{"formula": "monoclinic V2Bi5O12 (vanadium bismuth oxide)", "sg": "No. 12", "case": "spins alternating (110) planes", "xc": "DFT (r2SCAN)", "net magnetic moment [μB per atom]": 0.1}
{"formula": "monoclinic ordered MnSi0.5Ge0.5", "sg": "No. 4", "case": "+1.6% biaxial strain in the (001) plane", "xc": "DFT-PBEsol", "net magnetic moment [μB per atom]": 0.5, "measured": "unstrained MnSi0.5Ge0.5 (alloy, B20 cubic chiral, P213): saturation moment per atom = 0.5 μB (high-field magnetization)"}